Computed values

Al4NP2As (P-4m2, no. 115) by CAM-B3LYP -> computed smallest direct gap 4.551 eV
InGa3AsSb3 (Pm) by HSE06 -> cell volume per atom 28.9 Å³/atom
YIrPO (P4/nmm) by PBEsol -> density of states within about 0.2 eV of the Fermi energy 0.230 states/eV per atom, isotropic shear modulus μ (Hill approximation) 62.47 GPa, aggregate Young's modulus Y (VRH) 162.1 GPa, second-order elastic constant C11 280.8 GPa, second-order elastic constant C12 128.3 GPa, second-order elastic constant C13 78.57 GPa
TiZr5Si4 (P4/m, no. 83) by r2SCAN+SOC -> density of states within about 0.2 eV of the Fermi energy 0.792 states/eV per atom
Ga2Se2Te (C2/m, no. 12) by PBEsol -> cell volume per atom 23.8 Å³/atom; vs measured: Ga2Se2Te (I41md): volume 28.26 Å³/atom (diffraction)
PtSrO3 (P6322, no. 182) by PBEsol -> Debye characteristic temperature from elastic data 325.2 K
ZrCo2Sc (Fm-3m, no. 225) by PBEsol (remark: without LO-TO splitting) -> highest phonon wavenumber at q = 0 (without LO–TO splitting) 257 cm^-1
Tl2SnZn2Te4 (C2/m) by PBEsol+U -> computed bandgap energy 0.22 eV
AlScO3 (R-3, no. 148), on the lattice of GaAlO3 by r2SCAN -> average nearest-neighbor distance ⟨d_NN⟩ 1.852 Å, Sc-site bond length averaged over the 6 nearest neighbours 2.056 Å
Sn3SiGe4 (Cm, no. 8), at 1.5 GPa by r2SCAN (remark: without LO-TO splitting) -> highest phonon wavenumber at q = 0 (without LO–TO splitting) 353 cm^-1
Au2ZrMg (P63/mmc, no. 194) by r2SCAN -> calculated density 10.99 g/cm3, average nearest-neighbor distance ⟨d_NN⟩ 2.766 Å, lattice constant a 4.564 Å, unit-cell edge length c 8.530 Å, Zr-site bond length averaged over the 8 nearest neighbours 2.955 Å
Al6Zn2Rh (P-62m, no. 189) by HSE06 -> cell volume per atom 15.6 Å³/atom
CrAu2O2 (P-3m1, no. 164), +0.5% biaxial strain in the (0001) plane by r2SCAN -> cell volume per atom 13.2 Å³/atom
GaAg2BSe4 (I-4, no. 82) by PBEsol -> cell volume per atom 21.4 Å³/atom
CdHgSTe (P3m1, no. 156) by r2SCAN -> cell volume per atom 30.3 Å³/atom
ZnCdSi2As4 (I-4, no. 82) by r2SCAN -> formation energy per atom -0.23 eV atom⁻¹
A15 PtV3, -0.75% uniaxial strain along [110] by CHGNet 0.3.0 (machine-learned potential) (remark: without LO-TO splitting) -> highest phonon wavenumber at q = 0 (without LO–TO splitting) 181 cm^-1
RuHCl6 (C2/m), at 2 GPa by HSE06 -> computed bandgap energy 1.35 eV
Na2HfWO6 (R-3) by BLYP -> computed smallest direct gap 2.598 eV
CdGa2O4 (Imma) by GFN1-xTB (tight binding) -> Debye characteristic temperature from elastic data 345.6 K
NdCsO2 (R-3m, no. 166), at 8 GPa by vdW-DF2 (remark: doubtful: the cell isn't fully relaxed) -> lowest optical phonon frequency at Γ (imaginary shown as negative) 59.79 cm^-1
RhCoTa10 (I4/mmm, no. 139) by vdW-DF2 -> density of states within about 0.4 eV of the Fermi energy 1.020 states/eV per atom, Γ-point frequency of the computational cell's topmost phonon branch 172.4 cm^-1
Sr3Ti2SnO9 (P-3m1) by PBEsol -> computed bandgap energy 2.59 eV
B2Al3P2As3 (R3m, no. 160) by LDA -> electron band mass 0.36 m_e